Computed values

ordered Cd0.25Zn0.75Se in R3m, no. 160 (-1.2% biaxial strain in the (11-20) plane) was studied in GW (G0W0@r2SCAN), where its calculated energy band gap equals 2.0 eV. Experiment gives Cd0.25Zn0.75Se (alloy, F-43m) a band gap of 2.46 eV (film, 15 K, photoluminescence).
Within DFT (r2SCAN), Pb2TiHfO6 in P4mm, no. 99 is found to have a mh* (harmonic average over directions) of 0.553 mₑ.
Within PET-OMat-S (machine-learned potential), MgZnIn in F-43m (on the lattice of MgAuIn) (remark: without LO-TO splitting) is found to have a highest phonon wavenumber at q = 0 (without LO–TO splitting) of 181 cm⁻¹.
AgPtAs in F-43m was studied in N12, where its ΔEf equals 0.1 eV atom⁻¹.
Within SevenNet-0 (machine-learned potential), Fe4HfSi3 in P4/mmm, no. 123 is found to have a bulk elastic modulus of 271 GPa.
ZrWCoSi2 in I-4m2 (+3% biaxial strain in the (110) plane) was studied in PBEsol+DMFT, where its maximum dynamically screened moment of a d shell in the paramagnetic state equals 0.708 μB, its largest instantaneous d-shell magnetic moment equals 1.554 μB and its quasi-particle mass in units of the bare band mass equals 1.583.
Within MACE-MPA-0 (machine-learned potential), VAl3 in Pm-3m, no. 221 (at 12 GPa) (remark: without LO-TO splitting) is found to have a highest phonon wavenumber at q = 0 (without LO–TO splitting) of 390 cm⁻¹.
CsPbSe3 in P-1, no. 2 was studied in DSH, where its calculated energy band gap equals 1.6 eV.